With DFT-PBE, we obtain for Heusler AlCo2Nb a V/N of 13.2 Å³ per atom.

Calculations on ordered Cs0.5Rb0.5Br in P4/mmm with r²SCAN+rVV10 yield a V/N of 36.2 Å³ per atom.

Calculations on LiN3Si2 in Cmc21 with DFT-HSE06 yield a V/N of 9.7 Å³ per atom.

Calculations on K8Mo3Ni2O16 in C2 with DFT-r2SCAN yield a V/N of 19.3 Å³ per atom.

Calculations on RhSn4 in P4/nbm with DFT-r2SCAN yield a V/N of 23.2 Å³ per atom.

Calculations on ClH3I4P2 in P1 with r²SCAN+D4 yield a V/N of 29.0 Å³ per atom.

With DFT-r2SCAN, we obtain for SmCd3 in R-3m a V/N of 24.4 Å³ per atom.

With HSEsol, we obtain for BaNaP in P-62m a V/N of 27.6 Å³ per atom. In experiments on it, the volume is 28.37 Å³/atom (diffraction).